Simulation summary

compound  symmetry  theory  total magnetic moment per atom [μ_B/atom]  lab value
Cu₂MgV₂O₈  P2₁/c  r²SCAN  0.00  -
Ti₁₀Sn₆Sb  P-31m  r²SCAN  0.00  -
potassium tetrafluoronickelate(II) (K₂NiF₄)  I4/mmm  r2SCAN+U  0.00  -
K2Pa2USe6  C2/m  r2SCAN+rVV10  0.55  -
Sc₄Co₂RhGa  R-3m  r²SCAN  0.00  -
KLaPuCl₆  P-31c  r2SCAN+rVV10  0.67  -
SrFeRuO₆  P312  r2SCAN+U  0.00  -
Sc₂MoFe₅B₂  P4/mbm  r²SCAN  0.00  -
RbLuMnSe3  Cmcm  r2SCAN+rVV10  0.00  -
PbTcF₆  C2/m  r²SCAN  0.00  -
Ba₂CrHO₃  Immm  r²SCAN  0.00  -
ScFe₂  Fd-3m  r²SCAN  1.11  ScFe2 (P63/mmc): saturation moment per atom 0.7733 μB (powder, 4 K, magnetometry)
ScTaFeRu  F-43m  r²SCAN  0.00  -
Rb₃Mn₂Cl₇  I4/mmm  r2SCAN+U+rVV10  0.00  -
Hf₄IrCu₃  Pmmm  r²SCAN  0.00  -
Ta₃MnFe₂  Cmmm  r²SCAN  0.32  -
V5W2Fe  I4/mmm  r²SCAN  0.00  -
NiRh2F11  Iba2  r2SCAN+U+rVV10  0.36  -
C₁₂H₁₀Br₂FeN₂O₆  P2₁/c  r2SCAN+rVV10  0.12  -
PbPdF₅  C2/c  r²SCAN  0.00  -
Sc₃TiAl₄  P4/mmm  r²SCAN  0.11  -
CoNi₆Sb  P4/mmm  r²SCAN  0.00  -
Nb6MnGa  Pm-3  r²SCAN  0.06  -
K₂Ta₃WO₁₂  R-3m  r²SCAN  0.06  -
Hf₃TiZn₄  P4/mmm  r²SCAN  0.00  -
Mg2MnSc2S6  C2/m  r²SCAN  0.00  -
Sr₁₂Pd₆In  Im-3  r²SCAN  0.14  -
MnPoI₆  P-31m  r2SCAN+U+rVV10  0.00  -
Rb2U2NpS6  C2/m  r2SCAN+rVV10  0.82  -
LiAgRuCl₆  P-31c  r²SCAN  0.00  -
NaCe4S5  I4/m  r²SCAN  0.24  -
Ag₃MoBr₆Cl₂  C2/m  r2SCAN+U+rVV10  0.12  -